Computed values

| Compound | Symmetry | Method | Result | observed |
|---|---|---|---|---|
| CsNaRuF6 | P312, trigonal | DFT (r2SCAN) | magnetic moment on the ruthenium atom 1.20 μ_B; magnetic moment on the fluorine atom 0.06 μ_B | - |
| CuN4O10 | P21/m, monoclinic | r2SCAN+rVV10 | volume per atom 11 Å3/atom | - |
| LaPd2B2C | I4/mmm, tetragonal | DFT (r2SCAN) | DOS at the Fermi level 0.32 per eV per atom | - |
| Ba3Zn2Ga3 | Cmcm, orthorhombic | DFT (r2SCAN) | average Bader charge of Ba 1.12 e; average Bader charge of Zn -0.49 e; average Bader charge of Ga -0.79 e | - |
| BaErAgSe3 | Cmcm | r2SCAN+rVV10 | ratio of bulk to shear moduli (K/G) 1.86; longitudinal elastic wave velocity (vl) 3.62 km/s; transverse acoustic velocity 2.03 km/s; average acoustic velocity 2.26 km/s; Debye temperature (ΘD) 226 K; amorphous limit of the lattice thermal conductivity 0.48 W m⁻¹ K⁻¹ | - |
| Zr2CoPd | C2/m, monoclinic | DFT (r2SCAN) | largest magnetic moment from the spin density integrated over an atomic sphere 0.89 μ_B | - |
| FeNi5Al6 | Cmmm, orthorhombic | DFT (r2SCAN) | shear modulus μ 92.6 GPa; Young's modulus (Y) 235 GPa; lateral contraction ratio ν 0.27; ρ 6.00 g/cm3; inverse volume compressibility 171 GPa; A^U 1.2 | - |
| CaPt3Cu2 | P6/mmm, hexagonal | DFT (r2SCAN) | bulk modulus 157 GPa | - |
| Sc6AuZn5 | Cmmm, orthorhombic | DFT (r2SCAN) | DOS at EF with SOC 0.66 per eV per atom | - |
| AuTiS2 | P63/mmc, hexagonal | DFT (r2SCAN) | gold 5d occupation number per atom 9.6; barycentre of the filled part of the Au 5d band referenced to the valence band edge Ev -3.93 eV; titanium 3d occupation number per atom 2.8; barycentre of the filled part of the Ti 3d band referenced to the valence band edge Ev -2.82 eV; sulfur 3p occupation number per atom 4.6; barycentre of the filled part of the S 3p band referenced to the valence band edge Ev -4.23 eV | - |
| Fe12Ge3As2 | R32, rhombohedral | DFT (r2SCAN) | magnetic moment per atom 1.9 μB per atom | - |
| K2ReCl5F | I4mm, tetragonal | r2SCAN+rVV10 shifted to the HSE06 gap | direct absorption edge (α = 1 μm⁻¹) 3.38 eV; theoretical absorption onset energy minus bandgap 0.50 eV; direct absorption edge (α = 10 μm⁻¹) 3.41 eV; linear absorption coefficient (direct transitions, 589 nm) 0.00 per μm; ideal solar cell efficiency η (thickness L = 0.5 μm, direct absorption) 1.3 % | - |
| RhSbS4 | C2/m | r2SCAN+rVV10 | barycentre of the filled part of the S 3p band referenced to the valence band edge Ev -2.88 eV | - |
| Ca2ZrWO6 | P21/c, monoclinic | r2SCAN+U | volume per atom 13 Å3/atom | - |
| Mg5Pt4Zn4 | I4/m, tetragonal | DFT (r2SCAN) | average Bader charge of Mg 1.58 e; average Bader charge of Pt -2.22 e; average Bader charge of Zn 0.24 e | - |
| SrFeGe2 | P21/m, monoclinic | DFT (r2SCAN) | stiffness matrix element C44 54.0 GPa; stiffness matrix element C55 21.8 GPa; stiffness matrix element C66 31.4 GPa; stiffness matrix element C15 -10.4 GPa; stiffness matrix element C25 11.0 GPa; stiffness matrix element C35 11.3 GPa | - |
| C26H16F8P2 | P-1, triclinic | r2SCAN+rVV10 | distance between the nearest carbon and hydrogen atoms 1.08 angstrom; distance between the nearest carbon and fluorine atoms 1.35 angstrom; closest C–C contact distance 1.38 angstrom; distance between the nearest carbon and phosphorus atoms 1.83 angstrom | - |
| LaZn2Ga2 | I4/mmm, tetragonal | DFT (r2SCAN) | bare plasma frequency ωpl 5.54 eV; r.m.s. Fermi speed 8.51 ×10⁵ m/s; electrical resistivity times electron MFP 14.1 ×10⁻¹⁶ Ω m²; smallest principal plasma frequency 4.65 eV; largest intraband plasma frequency 5.94 eV; product of resistivity and electron mean free path along the most favourable axis 12.7 ×10⁻¹⁶ Ω m² | - |
| Ta4ZnSi | P4/mcc, tetragonal | DFT (r2SCAN) | mean imaginary dielectric constant ε₂ due to interband transitions at wavelengths of 800 to 2500 nm 30 | - |
| CdO | P63/m | DFT (r2SCAN) | stiffness matrix element C11 95.2 GPa; stiffness matrix element C12 67.1 GPa; stiffness matrix element C13 80.1 GPa; stiffness matrix element C33 114 GPa; stiffness matrix element C44 10.4 GPa | - |
| Mo2Fe | I4/mcm | DFT (r2SCAN) | bare plasma frequency ωpl 3.06 eV; r.m.s. Fermi speed 2.13 ×10⁵ m/s; electrical resistivity times electron MFP 12.3 ×10⁻¹⁶ Ω m²; smallest principal plasma frequency 2.95 eV; largest intraband plasma frequency 3.11 eV; product of resistivity and electron mean free path along the most favourable axis 12.2 ×10⁻¹⁶ Ω m² | - |
| MgTa2O6 (magnesium tantalate) | P321, trigonal | hybrid DFT (HSE06) | theoretical bandgap 5.1 eV | MgTa2O6 (P42/mnm): band gap = 4.28 eV (absorption edge in optical transmission) |
| C4H4N2NiO10V4 | Cmcm, orthorhombic | r2SCAN+rVV10 shifted to the HSE06 gap | direct absorption edge (α = 10 μm⁻¹) 1.68 eV; ideal solar cell efficiency η (thickness L = 0.5 μm, direct absorption) 28.8 % | - |
| Ba2Pu2O7 | Imma, orthorhombic | r2SCAN+U | fully spin-polarised energy range at the top of the valence band 0.86 eV; opposite-spin conduction band edge above the CBM 0.58 eV | - |